Simulation summary

When rhombohedral Sr3B2O6 [R-3c] is calculated with PBEsol, the bulk modulus B is 81 GPa.

We ran PBEsol on Pb2HfSe4 [I4/mmm] and found that its ΔH_f is -0.62 eV/atom.

When orthorhombic Sn2Ta [Fddd] is calculated with r2SCAN-L, the density of states N(E) averaged over approximately E_F ± 0.4 eV is 0.509 states/eV per atom.

When Ba2LaTaO6 [R-3] (-0.5% biaxial strain in the (11-20) plane) is calculated with v2-sregTM (remark: doubtful: the cells may differ in a second way, such as a distortion that only some of them made, so their differences needn't come from the stated change), the calculated smallest direct gap is 3.862 eV.

When triclinic C20H10N2 [P-1] (pressure: 2 GPa) is calculated with r2SCAN+D3(BJ), the atomic volume is 8.9 Å^3/atom. As measured, C20H10N2 (P-1) at ambient pressure has a volume of 10.24 Å³/atom (100 K, diffraction).

We ran r2SCAN on rhombohedral TaBaP2 [R-3m] and found that its ΔH_f is -0.92 eV/atom.

When trigonal Pb3Mg3Se5Te [P3m1] is calculated with PBEsol, the ΔH_f is -0.70 eV/atom.

When monoclinic CoIr5 [C2/m] (parallel spins) is calculated with BLYP (remark: doubtful), the atomic volume is 14.7 Å^3/atom.